DFT results

Within BLYP, Mg2Ag3In3 [P-6m2] is found to have a cell volume per atom of 22.9 Å³/atom.

Li$_{2}$BiSbF$_{12}$ [P$\bar{1}$] was studied in PET-MAD-S 1.6 (machine-learned potential), where its cell volume per atom equals 12.9 Å³/atom.

Measurements on unstrained ZnO (P63mc) find a volume of 11.80 Å³/atom (diffraction). Within PBE+D3(BJ), rock-salt ZnO [Fm-3m] (+3% biaxial strain in the (001) plane) is found to have a cell volume per atom of 10.2 Å³/atom.

Hg$_{4}$SnSe$_{5}$ [I4/mmm] was studied in PET-OMat-S (machine-learned potential), where its cell volume per atom equals 25.1 Å³/atom.

Within PET-OMat-S+D3(BJ) (machine-learned potential), Ga$_{6}$Al$_{2}$TeSe$_{7}$ [P3m1] is found to have a cell volume per atom of 25.1 Å³/atom.

Measurements on LaScO3 (Pnma) at ambient pressure find a volume of 13.31 Å³/atom (diffraction). lanthanum scandate (LaScO$_{3}$) [P3m1] (at a pressure of 16 GPa) was studied in MACE-MPA-0 (machine-learned potential), where its cell volume per atom equals 12.7 Å³/atom.

As measured, PbTe (Fm-3m) has a volume of 33.90 Å³/atom (diffraction). Within DFT (PBEsol), rock-salt lead telluride is found to have a cell volume per atom of 33.2 Å³/atom.

In$_{2}$AuSb$_{3}$ [P$\bar{3}$m1] was studied in DFT (PBEsol), where its cell volume per atom equals 26.0 Å³/atom.